| crystal | symmetry | system | theory | remark | result | experimental value |
|---|---|---|---|---|---|---|
| TaCo2Si2 | No. 139 | - | vdW-DF3-opt2 | - | volume 12.5 Å³/atom | - |
| TlTeH | No. 2 | (100) plane strained biaxially by +1.6% | B3LYP | doubtful: the step to a band edge, which was taken from another method's bands, may not hold here | calculated band gap 0.75 eV | - |
| Ir3Cu | No. 65 | [100] axis strained by +2.4%, remaining dimensions unchanged | GGA-PBEsol | - | calculated band gap 0.00 eV | - |
| GaIrRuMg | No. 216 | - | r²SCAN | - | electron-phonon coupling constant λ 0.499; electrons' mean free path at 300 K 5.425 nm | - |
| RhPtW | No. 129 | - | GGA-PBEsol | - | elastic constant C33 447.6 GPa; elastic constant C44 117.7 GPa; Poisson's ratio (Hill average) 0.320; longitudinal speed of sound in a polycrystal 4.990 km/s; transverse speed of sound in a polycrystal 2.567 km/s; elastic Debye temperature 348.9 K | - |
| ordered Zr2Sn0.75Ge0.25 | No. 89 | - | r²SCAN | without LO-TO splitting | highest zone-center phonon 254 cm-1 | - |
| AlPd2Nb | No. 123 | - | HSE | - | formation energy -0.73 eV/atom | - |
| AlLaS2 | No. 31 | - | AM05 | doubtful | electron effective mass 0.95 m_e | - |
| Sn2Si7C | R3m | +0.75% biaxial strain in the (0001) plane | GGA-PBEsol | without LO-TO splitting | highest zone-center phonon 715 cm-1 | - |
| Ga2Au2Se3Te | No. 5 | - | PET-OMat-S (machine-learned potential) | without LO-TO splitting | highest zone-center phonon 218 cm-1 | - |
| Sn2TiSe6 | No. 162 | - | rVV10 | - | elastic constant C33 41.95 GPa; elastic constant C44 7.79 GPa; Poisson's ratio (Hill average) 0.329 | - |
| PdZr2Si2 | No. 127 | - | PET-OMat-S (machine-learned potential) | - | lowest optical phonon at the zone centre (negative if imaginary) 92.58 cm⁻¹ | - |
| ordered Rb0.5K0.5H | No. 160 | - | DD-r2SCANH | - | calculated band gap 6.00 eV | - |
| CuIr2Ru | No. 123 | - | RPA@r2SCAN | - | formation energy 0.05 eV/atom | - |
| Ti2Zr4N3 | Cm | - | HSE | doubtful: it includes the strain energy of another functional's geometry | formation energy -1.26 eV/atom | - |
| RuRbKO2Cl4 | No. 119 | - | HLE17 | doubtful | hole mass (harmonic mean over directions) 3.926 m_e | - |
| D03 YMg3 | - | - | GGA-PBEsol | - | density 2.815 g/cm³; mean distance to the nearest neighbour 3.141 Å; lattice constant a 7.255 Å; mean distance from the Y site to its 8 nearest neighbours 3.141 Å | - |
| NbCs2O3F | No. 107 | - | GGA-PBEsol | - | lowest optical phonon at the zone centre (negative if imaginary) -138.5 cm⁻¹; mean electronic relative permittivity 4.103; long-wavelength refractive index (mean over directions) 2.026; birefringence (extraordinary less ordinary index) -0.310 | - |
| ZnTa3 | No. 223 | - | HSE | - | density of states within about 0.2 eV of the Fermi level 0.853 states/eV per atom | - |
| B6P2AsSb3 | No. 156 | (10-10) plane strained biaxially by -1.6% | r²SCAN | without LO-TO splitting | highest zone-center phonon 782 cm-1 | - |
| perovskite lanthanum scandium oxide | - | (001) plane strained biaxially by -0.8% | RS-DDH | - | calculated band gap 6.29 eV | unstrained LaScO3 (Pnma): band gap = 6.0 eV (onset of optical conductivity) |
| PbCd3SeTe3 | No. 160 | - | vdW-DF2 | - | calculated smallest direct gap 0.501 eV | - |
| RhScTe | No. 216 | - | GGA-PBEsol | - | volume 20.3 Å³/atom | - |
| BiRb2Cs | No. 225 | - | HSE | - | lowest optical phonon at the zone centre (negative if imaginary) 36.23 cm⁻¹ | - |
| B7N4Sb3 | No. 119 | - | PET-OMat-S (machine-learned potential) | - | volume 11.2 Å³/atom | - |
| Sc3LaS4 | No. 221 | (001) plane strained biaxially by +1.5% | HSE12 | - | density of states within about 0.2 eV of the Fermi level 0.447 states/eV per atom; energy relative to the unstrained cell 6.992 meV/atom; mean in-plane stress, positive in tension 3.587 GPa | - |
| ScBr3 | R-3 | - | LDA | - | calculated band gap 2.77 eV | optical gap = 3.5 eV (p to d band edge, approximate, optical absorption) |
| CrB-type yttrium monosilicide | No. 63 | - | vdW-DF3-opt2 | - | density of states within about 0.2 eV of the Fermi level 0.528 states/eV per atom; mean Fermi velocity 4.356 10⁵ m/s | - |
| LuLa3S4TeSe | No. 1 | - | r²SCAN | - | electron effective mass 0.65 m_e | - |
| CdAg2GeS3Se | No. 8 | - | optPBE-vdW | - | formation energy -0.39 eV/atom | - |
| AgAlSiS4 | I-4 | - | SCAN | - | volume 21.8 Å³/atom | - |
| CaB2Te4 | Cccm | - | r²SCAN | - | formation energy -0.32 eV/atom | - |